GGA-PBE run on TiCrN2 in P3m1 finished: lattice constant a = 3.222 Å, lattice constant c = 5.111 Å, density = 4.620 g/cm³, mean distance to the nearest neighbour = 1.949 Å, shortest distance from Ti to its first shell of neighbours = 1.977 Å, longest distance from Ti to its first shell of neighbours = 1.978 Å
LDA run on GaBNAs in P-6m2 finished: lowest optical phonon at the zone centre (negative if imaginary) = 31.66 cm⁻¹
GGA-PBEsol run on PtRb2Cl4 in P4/mmm, tetragonal finished: volume = 32 Å³/atom
GGA-PBE run on Nd2Ni5B4 in C2/m finished: volume = 12 Å³/atom; vs experimental value: volume 12.45 Å³/atom (diffraction)
GW (G0W0 from PBE) run on TiAsCl in P3m1, trigonal, +3% biaxial (0001) strain at constant perpendicular cell length finished: theoretical smallest direct gap = 1.605 eV
GGA-PBE run on ScLaO3 in P3m1, trigonal finished: hole mass (harmonic mean over directions) = 1.918 m_e
LDA run on ZnCaO2 in C2/m, monoclinic (remark: without LO-TO splitting) finished: highest zone-center phonon frequency = 527 cm-1
PBE+D3(BJ) run on ordered GaTe0.5Se0.5 in R3m, rhombohedral, at 2 GPa finished: change in volume = -5.589 %
GGA-PBEsol run on LaKSiS4 in P21/m, monoclinic, -0.5% [100] uniaxial strain finished: mean electron effective mass = 1.35 m_e
PBE+D3 run on Sn3S2Se4 in P3m1, trigonal finished: hole mass (harmonic mean over directions) = 0.640 m_e
PET-OMat-S (machine-learned potential) run on GaInNSb in R3m, rhombohedral finished: volume = 22 Å³/atom
LDA run on TaNaSO2 in P4/mmm, tetragonal, +1% (110) biaxial strain finished: strain normal to the (110) plane = -0.660 %
MACE-MPA-0 (machine-learned potential) run on Ti4InAlC2 in P-6m2 finished: shear modulus (Hill average) = 82.84 GPa, Young's modulus (Hill average) = 207.6 GPa, elastic constant C11 = 260.4 GPa, elastic constant C12 = 97.80 GPa, elastic constant C13 = 73.06 GPa, elastic constant C33 = 252.9 GPa
PBE+U run on Cr2CdO5 in Cmcm, orthorhombic finished: lattice constant a = 3.651 Å, lattice constant b = 10.21 Å, lattice constant c = 10.63 Å
PET-OMat-S (machine-learned potential) run on Ta6PtAl in P-4m2 finished: shear modulus (Hill average) = 72.18 GPa, Young's modulus (Hill average) = 192.2 GPa, elastic constant C11 = 327.1 GPa, elastic constant C12 = 124.2 GPa, elastic constant C13 = 119.9 GPa, elastic constant C33 = 331.4 GPa
r²SCAN run on NbAlSr2O6 in P4/mmm, tetragonal (remark: doubtful) finished: mean electron effective mass = 0.43 m_e
rigid-ion Morse (force field) run on Ti2SiGeO8 in Imm2, orthorhombic finished: volume = 10 Å³/atom
revPBE run on ScAlO3 in Pm-3m, cubic finished: hole mass (harmonic mean over directions) = 0.658 m_e, shear modulus (Hill average) = 124.5 GPa, Young's modulus (Hill average) = 307.0 GPa, elastic constant C11 = 363.8 GPa, elastic constant C12 = 105.3 GPa; vs experimental value: ScAlO3 (perovskite, Pnma): shear modulus 140 GPa (isotropic aggregate value)
r²SCAN run on Al2NiAg in R3m, rhombohedral finished: density of states within about 0.2 eV of the Fermi level = 0.448 states/eV per atom, mean Fermi velocity = 5.625 10⁵ m/s
HSE03 run on C, 2D sheet finished: theoretical band gap = 0.0 eV
GGA-PBEsol run on Ni2YSi2 in I4/mmm, tetragonal, +2% [001] uniaxial strain finished: volume = 15 Å³/atom; vs experimental value: unstrained Ni2YSi2 (I4/mmm): volume 14.97 Å³/atom (diffraction)
GGA-PBE run on ordered GaP0.6As0.4 in R3m, rhombohedral finished: formation energy = -0.4 eV/atom
GGA-PBE run on TiNb4VN6 in Pmm2 (remark: doubtful: it includes the strain energy of another functional's geometry) finished: formation energy = -1.1 eV/atom
MACE-MPA-0 (machine-learned potential) run on ZrNb5 in P2/m finished: volume = 19 Å³/atom
SevenNet-0 (machine-learned potential) run on Ta2O5 in Pmm2, orthorhombic, sheared by +4.5% between the [100] and [001] axes (remark: doubtful) finished: energy relative to the unstrained cell = 5.341 meV/atom, shear stress = 3.062 GPa
GGA-PBEsol run on PbBi2Ca in P4/mmm, tetragonal, +0.5% [100] uniaxial strain finished: volume = 30 Å³/atom
PET-OMat-S+D3(BJ) (machine-learned potential) run on InSc5N6 in P4/mmm, tetragonal (remark: without LO-TO splitting) finished: highest zone-center phonon frequency = 638 cm-1
PBE+D3(BJ) run on ordered In2S1.5Te1.5 in R3m, rhombohedral finished: density of states within about 0.2 eV of the Fermi level = 0.318 states/eV per atom
MACE-MPA-0 (machine-learned potential) run on V2Zr3N5 in Immm, orthorhombic finished: lowest optical phonon at the zone centre (negative if imaginary) = 106.8 cm⁻¹
r²SCAN run on novgorodovaite (CaCH2O3Cl), -1% (001) biaxial strain (remark: doubtful) finished: mean electron effective mass = 3.19 m_e
GGA-PBE run on MoSTe in P63mc (remark: doubtful: it includes the strain energy of another functional's geometry) finished: formation energy = -0.5 eV/atom
GGA-PBE run on Zn3Cd2S3Se2 in R3m, rhombohedral finished: formation energy = -0.7 eV/atom